| Formula | Symmetry | measured | Theory | Formation energy [eV per atom] |
|---|---|---|---|---|
| Sr3SnN | Pm-3m | - | PBE | -0.6 |
| Fe<sub>3</sub>Co<sub>4</sub>Ga | Im-3m | - | PBE | -0.1 |
| Sc<sub>3</sub>Ni<sub>3</sub>As<sub>2</sub>S | P-62m | - | PBE | -1.0 |
| CsAgF2 | R-3m | - | r²SCAN | -1.9 |
| Tl<sub>2</sub>Ho<sub>4</sub>O<sub>9</sub> | C2/m | - | r²SCAN | -2.9 |
| BaNi<sub>2</sub>Sb<sub>2</sub> | C2/m | - | r²SCAN | -0.6 |
| Bi<sub>2</sub>ZnTiO<sub>6</sub> | I4mm | - | HSE06+D3 | -1.8 |
| LiMn<sub>3</sub>O<sub>6</sub> | P2/m | - | r2SCAN+U | -2.0 |
| AgAuBr<sub>2</sub> | P2<sub>1</sub>/c | - | PBE | -0.2 |
| Sc2W3O12 | R32 | Sc2W3O12 (Pbcn): formation enthalpy -4657 kJ/mol | r²SCAN | -2.8 |
| Cs<sub>2</sub>HgInBr<sub>6</sub> | Fm-3m | - | r²SCAN | -1.3 |
| LiAlO<sub>2</sub> | Pna2<sub>1</sub> | LiAlO2 (P41212): formation enthalpy -1190 kJ/mol (298 K, Kubaschewski's thermochemical tables) | PBE | -2.7 |
| CsNbI<sub>3</sub> | P6<sub>3</sub>/mmc | - | PBE | -0.8 |
| NaReSiO<sub>6</sub> | P312 | - | r²SCAN | -2.1 |
| Cs2ZnSiO4 | Cm | - | r²SCAN | -2.3 |
| YCrS3 | Pnma | - | r²SCAN | -1.7 |
| SrTa<sub>2</sub>O<sub>6</sub> | P-31m | - | PBE | -3.0 |
| LuNiAl | Pnma | - | r²SCAN | -0.6 |
| Tl<sub>2</sub>MgF<sub>6</sub> | Imma | - | r²SCAN | -2.6 |
| orthorhombic BaCeO<sub>3</sub> | Pnma | formation enthalpy -1688.6 kJ/mol (perovskite, powder, 298 K, solution calorimetry) | r²SCAN | -3.3 |
| Cs<sub>2</sub>CdHf<sub>2</sub>O<sub>6</sub> | I4/mmm | - | HSE06 | -2.5 |
| AlAs | - | formation enthalpy -29 kcal/mol | PBE | -0.5 |
| ScHfFe<sub>4</sub> | F-43m | - | r²SCAN | -0.2 |
| RuBe<sub>3</sub> | P6<sub>3</sub>/mmc | - | PBE | -0.3 |
| LuOF | F-43m | - | HSE06 | -3.9 |
| elpasolite-type Rb<sub>2</sub>NaAlF<sub>6</sub> | - | - | PBE | -3.2 |
| K4Nb4V2O17 | P-3m1 | - | r2SCAN+rVV10 | -2.7 |
| GdPaPt<sub>2</sub> | P2<sub>1</sub>/m | - | r²SCAN | -1.1 |
| ZnAl<sub>2</sub>Sb<sub>2</sub>Te | Cm | - | HSEsol | -0.3 |
| NdAgAs<sub>2</sub> | P4/nmm | - | r²SCAN | -0.9 |
| Ga<sub>3</sub>Al<sub>5</sub>O<sub>12</sub> | R3 | - | r²SCAN | -2.8 |
| Cs2NiTcO6 | P-1 | - | r2SCAN+U | -1.6 |